## A15 Ti3Hg (space group Pm-3n)
r2SCAN results
bulk elastic modulus: 122 GPa

## ScCuSi (space group #189)
r2SCAN results
bulk elastic modulus: 120 GPa

## alpha-NaFeO2-type KErSe2
r²SCAN+rVV10 results
bulk elastic modulus: 44 GPa

## Mn7(PO4)6 (space group #2)
r²SCAN+U results
bulk elastic modulus: 75 GPa

## MnCoAl5 (space group #63)
r2SCAN results
bulk elastic modulus: 116 GPa

## Ta5Ga2C3 (space group R-3m)
r2SCAN results
bulk elastic modulus: 230 GPa

## β-TiCu3
r2SCAN results
bulk elastic modulus: 159 GPa

## beta-HgS
r²SCAN+rVV10 results
bulk elastic modulus: 62 GPa
expt.: HgS (cinnabar, P3121): bulk modulus = 19.4 GPa (powder, compressibility data)

## inverse Heusler Fe2NiSi
r2SCAN results
bulk elastic modulus: 211 GPa

## Ti5Co (space group #63)
r2SCAN results
bulk elastic modulus: 131 GPa

## ordered AgGa0.5Al0.5S2 (space group #82)
r2SCAN results
bulk elastic modulus: 69 GPa

## Nd2Al3Si (space group Pmm2)
r2SCAN results
bulk elastic modulus: 76 GPa

## Sc3PtAl3Si2 (space group #189)
r2SCAN results
bulk elastic modulus: 119 GPa

## BaNi2Zn9 (space group I41/amd)
r2SCAN results
bulk elastic modulus: 82 GPa

## ScFe8In4 (space group #139)
r2SCAN results
bulk elastic modulus: 115 GPa

## Rh2AgZn3 (space group #65)
r2SCAN results
bulk elastic modulus: 163 GPa